First-principles data

| compound | symmetry | case | method | remark | result | experiment |
|---|---|---|---|---|---|---|
| CrRbGeO₄ | P6₃ | - | PBE+U | - | volume 18.2 Å³/atom | - |
| BiSbSe₃ | - | free-standing 2D crystal, +2.25% biaxial strain in its plane | GGA-PBEsol | - | mean distance to the nearest neighbour 2.867 Å; height between the outermost atoms 6.753 Å; shortest distance from Bi to its first shell of neighbours 2.855 Å; longest distance from Bi to its first shell of neighbours 3.064 Å | - |
| Rb₃Cl₂Br | P6̄m2 | -1.2% uniaxial strain along [0001] | GGA-PBE | - | lattice constant a 4.683 Å; lattice constant c 12.37 Å; density 2.879 g/cm³; mean distance to the nearest neighbour 3.379 Å; shortest distance from Br to its first shell of neighbours 3.456 Å; longest distance from Br to its first shell of neighbours 3.456 Å | - |
| ordered In₀.₅Ga₀.₅Se | P6̄m2 | - | r2SCAN+D4 | doubtful: it includes the strain energy of another functional's geometry | formation energy -0.65 eV/atom | - |
| GeBiSbS₄ | - | free-standing 2D crystal, +4% uniaxial strain in its plane, at right angles to a shortest lattice vector | rev-vdW-DF2 | - | energy relative to the unstrained cell 6.727 meV/atom; uniaxial stress, positive in tension 2.952 N/m | - |
| HT-clinoenstatite MgSiO₃ | - | +2% uniaxial strain along [001] | GGA-PBE | - | longest distance from Si to its first shell of neighbours 1.698 Å; mean transverse strain -0.471 % | - |
| WC-type NbN | P6̄m2 | +2.4% biaxial strain in the (10-10) plane, other dimensions held | PET-OMat-S (machine-learned potential) | - | energy relative to the unstrained cell 30.42 meV/atom; mean in-plane stress, positive in tension 17.19 GPa | - |
| NiPt₃Si₄ | Cmc2₁ | - | LAK | doubtful: it includes the strain energy of another functional's geometry | formation energy -0.53 eV/atom | - |
| SiGe₂C | P3m1 | - | rev-vdW-DF2 | - | formation energy 0.56 eV/atom | - |
| ordered InSe₀.₇₅S₀.₂₅ | P3m1 | - | r2SCAN+D3(BJ) | - | volume 28.9 Å³/atom | - |
| HfTaNb2N4 | P3m1 | P3m1 order with 10% unlike pairs | GGA-PBE | - | formation energy -1.20 eV/atom | - |
| ordered Ga₀.₅Al₀.₅N | P3m1 | +3% uniaxial strain along [0001] | PBE0 | - | computed smallest direct gap 4.615 eV | - |
| Bi₂MnCa | P4/nmm | +3.6% biaxial strain in the (100) plane | LDA | - | computed band gap 0.00 eV | unstrained Bi2MnCa (P4/nmm): band gap = 0 eV (a metal, no gap) |
| InTlS₂-III | - | - | GGA-PBEsol | - | lattice constant a 3.826 Å; lattice constant c 14.64 Å; density 6.860 g/cm³; mean distance to the nearest neighbour 2.761 Å; shortest distance from In to its first shell of neighbours 2.637 Å; longest distance from In to its first shell of neighbours 2.637 Å | a = 3.83, c = 14.88 Å (X-ray diffraction) |
| rutile HfO₂ | - | +3% biaxial strain in the (001) plane | LDA | - | energy relative to the unstrained cell 25.89 meV/atom; mean in-plane stress, positive in tension 11.11 GPa | - |
| ZrCo₂Si₆ | P3̄m1 | - | PET-OMat-S (machine-learned potential) | - | shear modulus (Hill average) 61.05 GPa; Young's modulus (Hill average) 159.4 GPa; elastic constant C11 207.7 GPa; elastic constant C12 115.1 GPa; elastic constant C13 83.86 GPa; elastic constant C33 250.8 GPa | - |
| Co₃Pd₂ | R3̄m | -0.8% biaxial strain in the (001) plane | PET-OMat-S (machine-learned potential) | - | energy relative to the unstrained cell 1.979 meV/atom; mean in-plane stress, positive in tension -3.126 GPa | - |
| hexagonal AlYO₃ | P6₃/mmc | -2.4% uniaxial strain along [1-100] | HSE06@PBE | - | computed band gap 5.47 eV | - |
| Zn₂PbSe₃ | Immm | - | MACE-MPA-0 (machine-learned potential) | - | volume 22.9 Å³/atom | - |
| Cd₃SeTe₂ | P3m1 | +1% uniaxial strain along [1-100] | PET-MAD-S 1.6 (machine-learned potential) | - | energy relative to the unstrained cell 0.316 meV/atom; uniaxial stress, positive in tension 0.326 GPa | - |
| rock-salt TiN | Fm-3m | - | LDA | - | density of states within about 0.2 eV of the Fermi level 0.387 states/eV per atom; mean Fermi velocity 7.545 10⁵ m/s; shear modulus (Hill average) 215.7 GPa; Young's modulus (Hill average) 530.1 GPa; elastic constant C11 695.2 GPa; elastic constant C12 141.1 GPa | shear modulus = 176.2 GPa, Young's modulus = 450 GPa (298 K), C11 = 625 GPa (cubic), C12 = 171 GPa (cubic) |
| Cd2HgF6 | P-3m1 | +3% biaxial strain in the (0001) plane | r²SCAN | - | volume 13.8 Å³/atom | - |
| AlInO₃ | R32 | - | MACE-MPA-0+D3(BJ) (machine-learned potential) | - | lowest optical phonon at the zone centre (negative if imaginary) 150.7 cm⁻¹ | - |
| Ni₂PtPdSi₄ | Pm | - | PET-OMat-S (machine-learned potential) | - | volume 13.7 Å³/atom | - |
| AuK₅O₂I₂ | Pbam | at 4 GPa | GGA-PBEsol | doubtful: the result may have an error that comes from the set-up or the analysis | hole mass (harmonic mean over directions) 3.782 m_e | - |
| ordered Mg₀.₆₂₅Zn₀.₃₇₅Se | R3m | - | HSE | - | computed band gap 1.09 eV | - |
| ordered W₀.₇₅Mo₀.₂₅S₂ | P6̄m2 | -0.75% biaxial strain in the (0001) plane | HSE06@PBE | - | computed smallest direct gap 2.177 eV | W0.75Mo0.25S2 (alloy, P63/mmc): optical gap = 1.9 eV (1 layer, reflectance contrast at room temperature) |
| CuIn2Te4 | I-4 | - | MACE-MPA-0 (machine-learned potential) | - | bulk modulus 22 GPa | - |
| Cu₃PAs | P6̄m2 | at 4 GPa | GGA-PBE | - | volume 17.1 Å³/atom | - |
| Fe₃CoB₄ | Pm | -2.4% biaxial strain in the (010) plane | GGA-PBE | - | net magnetic moment 0.40 μB/atom | - |
| ordered Ge₀.₂₅Si₀.₇₅O₂ | P4̄m2 | at 3 GPa | GGA-PBE | - | mean electron effective mass 0.59 m_e | - |
| PtNiTe2 | R3m | - | LDA | - | computed band gap 0.00 eV | - |